GW (G₀W₀@PBEsol) run on Hf₂ZrSnS₈ (C2/m) finished: calculated Eg = 1.03 eV
HSE run on BaRhSbO₆ (P-31c), constrained to the BaRhBiO₆ lattice finished: calculated Eg = 1.61 eV
GGA-PBEsol run on wurtzite CdO, +2% uniaxial deformation along [11-20] finished: calculated Eg = 0.00 eV; vs experiment: CdO (Fm-3m): optical gap 2.3 eV (undoped)
evGW0@r²SCAN run on RbN₃ (R-3m) finished: calculated Eg = 7.11 eV
DFT-LDA run on Cd3HgS4 (Amm2), +1.5% biaxial strain in the (010) plane, other dimensions held finished: calculated Eg = 0.75 eV
GW (G₀W₀@HSE06) run on AlB4N3P2 (R3m) finished: calculated Eg = 1.66 eV
DD-RSH-CAM run on AgPbOBr (P4/nmm) finished: calculated Eg = 2.00 eV
PBE0 run on Ne (P6₃/mmc), under 1.5 GPa finished: calculated Eg = 15.75 eV; vs experiment: Ne (fcc, Fm-3m) at ambient pressure: band gap 21.69 eV
SG4 run on Pb3Zn4Se7 (Cm) finished: calculated Eg = 1.04 eV
HSE run on Ta₂Sn₃Te₁₀ (P-3m1) finished: calculated Eg = 0.00 eV
PBE0 run on ordered Cd₀.₂Hg₀.₆Zn₀.₂Se (Imm2) finished: calculated Eg = 1.06 eV
GW (G₀W₀@HSE06) run on CsNa₂Bi (Fm-3m), constrained to the CsNa₂Sb lattice finished: calculated Eg = 1.27 eV
DFT-LDA run on SnH₂F₂ (C2/c) finished: calculated Eg = 4.73 eV
M05 run on RaSiCl₆ (R-3) finished: calculated Eg = 5.35 eV
HSE06+D3 run on C₁₈H₁₆N₂O₄ (P-1) finished: calculated Eg = 3.52 eV
HSE06+D3(BJ) run on TiPt₃S₃Te₄Se (Cm), (100) in-plane biaxial strain of +2.4% finished: calculated Eg = 0.00 eV
HSE run on Sc₄P₃S (Cmmm), (100) in-plane biaxial strain of +0.8% finished: calculated Eg = 0.00 eV
PBEsol+DMFT run on Ir₂Co (C2/m) finished: calculated Eg = 0.00 eV
HSE run on Al₂Te₃ (I4₁md), constrained to the Ga₂Te₃ lattice finished: calculated Eg = 2.29 eV; vs experiment: unstrained Al2Te3 (phase not stated): band gap 2.5 eV
TPSS run on Ba2MoWO8 (I-4) finished: calculated Eg = 4.46 eV
r²SCAN run on Hf₆SiGe₅ (C2) finished: calculated Eg = 0.00 eV
HSE run on SrS₃ (Aea2) finished: calculated Eg = 2.20 eV
mBEEF run on LaYMn₄Si₄ (Cmmm) finished: calculated Eg = 0.00 eV
rSCAN run on Ba₃SiO (Pm-3m) finished: calculated Eg = 0.00 eV; vs experiment: Ba3SiO (orthorhombic inverse perovskite, Pnma): band gap 0.62 eV (ceramic, 300 K, diffuse reflectance)
r²SCAN+SOC run on TiPt₂Al₅ (I4/mmm), -2.4% uniaxial deformation along [100] finished: calculated Eg = 0.00 eV
B3LYP run on C₂H₄S₂ (Pna2₁), +0.75% shear, axes [010] and [100] (remark: doubtful: the cell may not be fully relaxed) finished: calculated Eg = 3.53 eV
HSE run on NbW₂S₄Se₂ (P-3m1) finished: calculated Eg = 0.00 eV
HSE run on HfTiAu2 (C2/m), +1.2% uniaxial strain along [100] finished: calculated Eg = 0.00 eV
LAK run on ZrFeCo₄ (F-43m) finished: calculated Eg = 0.00 eV
HSE run on NaLi2AcBi2 (P-3m1), on the lattice of NaLi2AcSb2 finished: calculated Eg = 0.60 eV
GGA-PBEsol run on ordered Ta₁.₅Nb₀.₅O₅ (Cm), (001) in-plane biaxial strain of -0.8% finished: calculated Eg = 2.15 eV
GW (G₀W₀@r²SCAN) run on Zn₂LaBiO₆ (R-3), +3.6% shear, axes [11-20] and [1-100] finished: calculated Eg = 3.65 eV